First-principles data

Crystal, Space group, System, Method, Remark, Highest zone-center phonon frequency [cm-1], experiment
Ca₂MgPAs, "Cmc2₁, No. 36", "under biaxial strain of +2.4% in the (010) plane, other dimensions fixed", DFT-PBEsol, without LO-TO splitting, 327, -
AuAgTe₄, "P2/c, No. 13", -, PET-OMAD-S (machine-learned potential), without LO-TO splitting, 163, "highest zone-centre phonon 158 cm⁻¹ (300 K, polarized Raman)"
HfRhPdSn, "F4̄3m, No. 216", lattice fixed to that of HfRhNiSn, DFT (LDA), without LO-TO splitting, 187, -
ZrNi₂Si₂, "I4/mmm, No. 139", "biaxial ε_∥ = -2.25%, (110) plane", DFT-HSE06, without LO-TO splitting, 512, -
L12 Pt₃Cd, -, -, rev-vdW-DF2, "doubtful: differences from other cells or methods may come from unequal k-meshes, smearings or other settings; without LO-TO splitting", 190, -
SrCaBr₄, "Cmmm, No. 65", lattice fixed to that of SrCaCl₄, DFT-r2SCAN, without LO-TO splitting, 275, -
Co₂PtNi₂, "C2/m, No. 12", -, SevenNet-0 (machine-learned potential), without LO-TO splitting, 230, -
Hf₄RhIn, "P4/mmm, No. 123", -, PET-OMAD-S (machine-learned potential), without LO-TO splitting, 158, -
SbAsS₃, "Pmn2₁, No. 31", -, rVV10, without LO-TO splitting, 345, -
BaSrAuP, "F4̄3m, No. 216", -, DFT (LDA), without LO-TO splitting, 163, -
In2Te5, I4/m, -, DFT (LDA), without LO-TO splitting, 192, -
KLiSe6At2, R3, -, DFT-HSE06, without LO-TO splitting, 363, -
Li₃YSc₂S₃Te₃, "P31m, No. 157", "biaxial ε_∥ = +0.8%, (101̄0) plane", DFT-r2SCAN, without LO-TO splitting, 374, -
CaF2-type CoSi₂, -, -, GFN1-xTB (tight binding), without LO-TO splitting, 337, -
In3Al2P2Sb3, R3m, -, GAM, without LO-TO splitting, 403, -
FeB, "P6̄m2, No. 187", -, DFT-r2SCAN, without LO-TO splitting, 635, -
Ca6MgCd3In2, I4mm, -, DFT-PBEsol, without LO-TO splitting, 208, -
Ag₂P₂O₇, "C2/m, No. 12", under +1.12% shear between [001] and [010], DFT-PBEsol, without LO-TO splitting, 1087, -
Pt₄Pd₆LiAu, "I4/mmm, No. 139", -, MACE-MPA-0 (machine-learned potential), without LO-TO splitting, 300, -
BaSr₃Te₄, "P4/mmm, No. 123", -, rev-vdW-DF2, without LO-TO splitting, 135, -
SrCaLi, "P4/nmm, No. 129", -, DFT-PBEsol, without LO-TO splitting, 246, -
RuNO₂F₆, "Cmmm, No. 65", pressurized to 6 GPa, HSE06+D3(BJ), without LO-TO splitting, 2543, -
RhPt₂Sn₂, "P3̄m1, No. 164", -, DFT (LDA), without LO-TO splitting, 199, -
Ni₄Ag, "R3̄m, No. 166", lattice fixed to that of Pd₄Ag, PET-OMat-S (machine-learned potential), without LO-TO splitting, 182, -
PdCuSb₂, "P3̄m1, No. 164", -, DFT-PBEsol, without LO-TO splitting, 222, -
AuReO₄, "I4̄, No. 82", -, MACE-MPA-0 (machine-learned potential), doubtful: it relaxed to a cell whose proportions differ from the given one's by over 8%; without LO-TO splitting, 941, -
La₃CuSnSe₇, "P6₃, No. 173", -4.5% uniaxial strain parallel to [112̄0], DFT-PBEsol, without LO-TO splitting, 250, -
β-SiC, -, -, DFT-PBEsol, without LO-TO splitting, 786, "highest zone-centre phonon 797.5 cm⁻¹ (3C (zinc blende), 292 K, FTIR reflectance)"
CsCl-type CsH, Pm-3m, -, SevenNet-l3i5+D3(BJ) (machine-learned potential), without LO-TO splitting, 423, -
MgSiF6, Fm-3m, -, DFT-r2SCAN, without LO-TO splitting, 740, -
MnCo₂Sn, "Fm3̄m, No. 225", +1.5% uniaxial strain parallel to [110], DFT-HSE06, doubtful; without LO-TO splitting, 230, -
HgSc₂Se₂Te₂, "C2, No. 5", "under biaxial strain of +3% in the (001) plane, other dimensions fixed", DFT-PBEsol, without LO-TO splitting, 270, -